## VPt2Ge in No. 139
PBEsol results
remark: not the ground state
average volume per atom: 14.5 Å3/atom

## BaCaCu8Sb4 in No. 12
PBEsol results
average volume per atom: 19.4 Å3/atom

## ordered Ta0.2Nb0.8Ru in No. 10, at 2.5 GPa
r2SCAN results
average volume per atom: 15.6 Å3/atom

## La2Mn2CGa2 in C2/m
PBEsol results
average volume per atom: 18.4 Å3/atom

## LuPd4 in No. 87
r2SCAN results
average volume per atom: 16.4 Å3/atom

## CuNCO in No. 8, +2.4% uniaxial strain along [010]
PBEsol results
average volume per atom: 13.7 Å3/atom

## AgTiBi2Te4 in No. 10, at 2 GPa
PBEsol results
average volume per atom: 26.0 Å3/atom

## ordered In0.5Al0.5S in No. 122
PBEsol results
average volume per atom: 23.5 Å3/atom

## Ba4Au2AsP in No. 10
PET-OMat-S+D3(BJ) (machine-learned potential) results
average volume per atom: 36.7 Å3/atom

## FeCo9Zn2 in No. 123
PBEsol results
average volume per atom: 10.9 Å3/atom

## CoAsS in No. 10
PET-OMat-S (machine-learned potential) results
average volume per atom: 15.2 Å3/atom
measured: CoAsS (Pca21): volume = 14.51 Å³/atom (diffraction)

## Ga2AlN2Sb in Imm2
r2SCAN results
average volume per atom: 17.9 Å3/atom

## Pd5AuBi4 in No. 71, at 8 GPa
PBEsol results
average volume per atom: 19.5 Å3/atom

## AgGaTe2 in No. 140
PBEsol results
average volume per atom: 24.7 Å3/atom
measured: AgGaTe2 (I-42d): volume = 29.51 Å³/atom (diffraction)

## Ga2Al3AsSb4 in No. 8
PET-OMat-S (machine-learned potential) results
average volume per atom: 28.8 Å3/atom

## V2Se5 in No. 59
r2SCAN+D3(BJ) results
average volume per atom: 28.3 Å3/atom

## Ti4C2AsSe in No. 187
LDA results
average volume per atom: 12.8 Å3/atom

## CaCo2Ge2 in No. 139
PBEsol results
average volume per atom: 15.6 Å3/atom

## ordered Cd0.5Zn0.5Se in No. 156, -3.6% biaxial strain in the (0001) plane
PBEsol results
average volume per atom: 24.1 Å3/atom

## Nb3MoC4 in No. 166
PBEsol results
average volume per atom: 10.8 Å3/atom

## Y3C in No. 166, at 1.5 GPa
OFR2 results
average volume per atom: 24.4 Å3/atom

## Mo3Hg in No. 223
HISS results
average volume per atom: 16.0 Å3/atom

## Fe2PtNiN in No. 123
PBEsol results
average volume per atom: 10.9 Å3/atom

## C10H6Br2AgI4N2 in No. 2, at 1 GPa
r2SCAN+D3(BJ) results
average volume per atom: 17.0 Å3/atom

## LaY2RhPd2Sn3 in Amm2
LAK results
average volume per atom: 23.5 Å3/atom

## Y2Pt3PdGa2 in No. 156
r2SCAN results
average volume per atom: 18.7 Å3/atom

## Pb7SnS6Se2 in No. 10, +3% biaxial strain in the (100) plane
PBEsol results
average volume per atom: 27.0 Å3/atom

## Cs2TlCl5 in No. 107, +1.5% uniaxial strain along [110]
r2SCAN0 results
average volume per atom: 36.9 Å3/atom
measured: unstrained Cs2TlCl5 (Pnma): volume = 32.49 Å³/atom (diffraction)

## Ba6InBiSb in No. 174
r2SCAN results
average volume per atom: 44.6 Å3/atom

## Hf4N3 in No. 166, -1.5% biaxial strain in the (0001) plane
r2SCAN results
average volume per atom: 12.9 Å3/atom

## NbIrGa5 in No. 123, at 15 GPa
PBEsol results
average volume per atom: 14.8 Å3/atom

## NdAgIn3 in No. 107
PET-OMat-S (machine-learned potential) results
average volume per atom: 25.7 Å3/atom